HP3-SiS2 by HSE → calculated electronic band gap 4.22 eV
Na2YInO4 [P2/m, No. 10], lattice fixed to that of Na2YBiO4 by GGA-PBEsol → calculated electronic band gap 1.98 eV
Ga2AlNAs2 [P3m1, No. 156], lattice fixed to that of In2AlNAs2 by SG4 → calculated electronic band gap 0.00 eV
hexagonal MoP, shear strain of +4.5% between the [0001] and [11-20] directions by HSE → calculated electronic band gap 0.00 eV; vs experiment: unstrained MoP (P-6m2): band gap 0 eV (a metal, no gap)
Mg5CdZn4Sn2 [I4/mmm, No. 139], (001) biaxial strain, ε = +2.4% by v2-sregTM → calculated electronic band gap 0.00 eV
InGa3As4 [P-4m2, No. 115] by HSE12s → calculated electronic band gap 1.07 eV; vs experiment: In0.25Ga0.75As (alloy, F-43m): band gap 1.18 eV (film, strained on GaAs, optical measurement)
rocksalt PbS, (111) biaxial strain, ε = +2% by WC (remark: doubtful: so small a gap may close between the k-points) → calculated electronic band gap 0.09 eV; vs experiment: unstrained PbS (NaCl type, Fm-3m): band gap 0.42 eV (300 K, direct)
Sc3AlO [Pmmm, No. 47], lattice fixed to that of Sc3InO by HSE → calculated electronic band gap 0.00 eV